A neutral vacancy on the germanium sublattice (next to 2 S and 3 Se) in a sheet of Ge$_4$SSe$_3$ (32-atom cell) was studied in DFT (LDA) (remark: doubtful), where its work function equals 4.93 eV.
Within r2SCAN+D3(BJ), a chlorine substitutional on selenium (3-fold site) in BiSbSeTe$_2$ (space group Cm) (1 in 6) is found to have a lattice constant a of 7.530 Å, a lattice constant b of 4.259 Å, a lattice constant c of 20.11 Å, a mean distance from the doped site to its 3 nearest neighbours of 3.012 Å and a change in volume per atom of 0.721 %.
Within PBE0@PBE, AlBNP (space group P3m1) is found to have a calculated widest gap near the Fermi level of 1.772 eV and a calculated gap between filled and empty levels of 1.772 eV.
In$_2$Ga$_2$P$_2$SbAs (space group Pm) was studied in PBE0, where its calculated band gap equals 1.21 eV.
Within HSE06@PBE, InGaS$_2$(100) (space group Pmn2$_1$) (7.5 Å film) is found to have a calculated band gap of 2.14 eV.
Within vdW-DF-C09, MgCdZnO$_3$(11$\bar{2}$0) (space group P3m1) (10.1 Å film) (remark: doubtful: it includes the strain energy of another functional's geometry) is found to have a surface energy of 1.24 J/m2.
Within DFT-PBE, Sr$_2$CuO$_3$ (space group Immm) is found to have a lattice constant a of 3.546 Å, a lattice constant b of 3.974 Å, a lattice constant c of 12.66 Å, a density of 5.339 g/cm³, a mean distance to the nearest neighbour of 2.149 Å and a shortest distance between two atoms of 1.959 Å. As measured, it has a = 3.503, b = 3.916, c = 12.716 Å (diffraction, on the paper's own axes).
Ge substituting for P (site 1 of 2) in LaYP2O8 (space group I-4m2) (25% Ge) was studied in mBJ, where its calculated widest gap near the Fermi level equals 5.087 eV and its calculated gap between filled and empty levels equals 0.000 eV.
A two-dimensional structure of 2H-MoTe$_2$ (2 layers) was studied in HSE06@PBE, where its electron affinity equals 3.54 eV. When MoTe2 (P63/mmc) is measured, the electron affinity is 4.14 eV (film, 5.6 nm, UPS valence edge combined with the Tauc gap).
A neutral N interstitial in Zr2CSe (space group R-3m) (28-atom cell, from the pure elements) was studied in PET-OMat-S (machine-learned potential), where its defect formation energy equals 0.76 eV.
Within DFT-PBE, GeSiO$_4$(010) (space group Cmmm) (9.2 Å film) (remark: doubtful: it includes the strain energy of another functional's geometry) is found to have a surface energy of 1.00 J/m2.
IrNiSi$_2$(110) (space group Pmc2$_1$) (8.7 Å film) was studied in DFT-PBE, where its work function equals 4.58 eV.
Within DFT (LDA), a two-dimensional structure of WSeTe (space group P6$_3$mc) (2 layers) (remark: doubtful) is found to have an electron affinity of 4.75 eV.
Within DFT-r2SCAN, a sheet of InTe (space group R3m) (3 layers) (remark: doubtful) is found to have an ionization energy of 5.01 eV.
antifluorite Mg$_2$Ge(111) (space group Fm$\bar{3}$m) (11.1 Å film) was studied in HSE06@PBE, where its ionization energy equals 3.53 eV.
Hf substituting for Y (site 1 of 2) in Y2TaNbO8 (space group C2) (1 in 4) was studied in PW91, where its calculated widest gap near the Fermi level equals 3.181 eV and its calculated gap between filled and empty levels equals 0.102 eV.